Within DFT-PBE, a (112̄0) slab of aluminum indium oxide (AlInO₃) [R3c] (7.8 Å thick film) is found to have an ionisation energy of 6.53 eV.
Within DFT-r2SCAN, a (110) slab of rutile (titanium dioxide) (9.7 Å thick film) is found to have an ionisation energy of 7.70 eV. Experiment gives it an ionisation energy of 8.2 eV ((110) face).
The (11-20) surface of BiGaO3 [R3c] (5.5 Å film) was studied in DFT-PBEsol, where its ionisation energy equals 5.21 eV.
Within HSE06@PBE, a (010) slab of calcium zirconium sulfide (CaZrS₃) [Pnma] (3.7 Å thick film) is found to have an ionisation energy of 6.86 eV.
Within DFT-PBE, a (112̄0) slab of lanthanum yttrium oxide (LaYO₃) [P3m1] (5.7 Å thick film) is found to have an ionisation energy of 3.78 eV.
a (0001)-oriented 4H-germanium surface (slab thickness 6.7 Å, H-passivated) was studied in LAK, where its ionisation energy equals 4.81 eV.
A (110)-oriented film of aluminum nitride (AlN) (thickness ~11 Å, Sc replacing the outermost Al atoms) was studied in DFT-PBE, where its ionisation energy equals 3.39 eV.
A (110) slab of orthorhombic tridymite (silica) [C222₁] (4.4 Å thick film) was studied in DFT-HSE06, where its ionisation energy equals 9.67 eV. Measurements on SiO2 (amorphous) find an ionisation energy of 9.4 eV.
a (110)-oriented zincblende mercury selenide surface (6.6 Å thick film) was studied in PBE+D3(BJ), where its ionisation energy equals 5.34 eV. Experiment gives HgSe (F-43m) an ionisation energy of 5.8 eV (photoelectric threshold).
Within PBE0@PBE, the (10-10) surface of GaAl5N6 [P31m] (14.1 Å film) is found to have an ionisation energy of 7.15 eV.
a (112̄0)-oriented ordered Mg₀.₅Cd₀.₅S surface [P3m1] (6.1 Å thick film) was studied in PBE+D3, where its ionisation energy equals 6.17 eV.
Within DFT-PBE, a (112̄0)-oriented ordered Mg₀.₅Zn₀.₅Te surface [P3m1] (6.7 Å thick film) is found to have an ionisation energy of 5.60 eV.
Within DFT-r2SCAN, a (100) slab of hafnium germanate (HfGeO₄) [Cmmm] (9.9 Å thick film) is found to have an ionisation energy of 7.96 eV.
The (001) surface of GeSiO4 [P21] (21.1 Å film) was studied in HSE06@PBE, where its ionisation energy equals 9.51 eV.
A 2D form of niobium sulfide (Nb₂S₅) [Pmmn] (layer number N = 1) was studied in vdW-DF2, where its ionisation energy equals 6.55 eV.
A 2D form of hafnium zirconium sulfide (Hf₂ZrS₆) [R3̄] (2 layers thick) was studied in DFT-PBE, where its ionisation energy equals 6.34 eV.
Within DFT-PBEsol, a (0001)-oriented film of barium gallium nitride (Ba₃GaN₃) (thickness: approx. 8 Å, indexing: ordered cell, substitution: Sc for outermost Ga) is found to have an ionisation energy of 2.42 eV.
Within DFT (LDA), a 2D form of yttrium oxyiodide (YOI) [P4/nmm] (2 layers thick) is found to have an ionisation energy of 6.46 eV.
a (100)-oriented In₃PAsSb surface [Imm2] (6.5 Å thick film) was studied in LAK, where its ionisation energy equals 4.88 eV.
Within PBE+D3, a 2D form of ordered Sb₂Se₁.₅S₁.₅ [Pmn2₁] (layer number N = 1) (remark: doubtful) is found to have an ionisation energy of 5.25 eV.
Within HSEsol, the (11-20) surface of Ga2AlAsSb2 [P3m1] (8.6 Å film) is found to have an ionisation energy of 5.26 eV.
a (100)-oriented GeSc₂Te₄ surface [I4̄m2] (5.9 Å thick film) was studied in DFT-PBEsol, where its ionisation energy equals 5.08 eV.
Within rev-vdW-DF2, a (112̄0)-oriented ordered Hg₀.₄Zn₀.₆S surface [R3m] (3.9 Å thick film) is found to have an ionisation energy of 5.95 eV.
Within DFT-r2SCAN, a (0001) slab of gallium indium oxide (GaInO₃) [R3̄] (14.1 Å thick film) is found to have an ionisation energy of 6.24 eV.
Within DFT-r2SCAN, a (110)-oriented SnSSe surface [Imma] (5.3 Å thick film) is found to have an ionisation energy of 5.94 eV.
Within DFT-PBEsol, a (100)-oriented ordered Zr₀.₅Ti₀.₅O₂ surface [C2/m] (5.1 Å thick film) is found to have an ionisation energy of 5.95 eV.
Within HSE06@PBE, a sheet of InTe [R3m] (1 layer) is found to have an ionisation energy of 5.80 eV.
Within DFT (LDA), a (112̄0)-oriented MgCd₂SeTe₂ surface [P3m1] (6.7 Å thick film) is found to have an ionisation energy of 5.70 eV.
A 2D form of WSeTe was studied in DFT-r2SCAN (remark: doubtful), where its ionisation energy equals 5.50 eV.
Within PBE+D3(BJ), a 2D form of 4H-tin disulfide [P6₃mc] (2 layers thick) is found to have an ionisation energy of 6.72 eV. Experimentally, SnS2 (P-3m1) has an ionisation energy of 6.44 eV (single crystal, 300 K, slight surface contamination, possible band bending, XPS).
a (100)-oriented ordered InSe₀.₅S₀.₅ surface [Pmn2₁] (6.0 Å thick film) was studied in DFT-PBEsol, where its ionisation energy equals 5.42 eV.
Within r2SCAN+rVV10, a (112̄0)-oriented ordered CdS₀.₅Se₀.₅ surface [R3m] (8.6 Å thick film) is found to have an ionisation energy of 6.15 eV.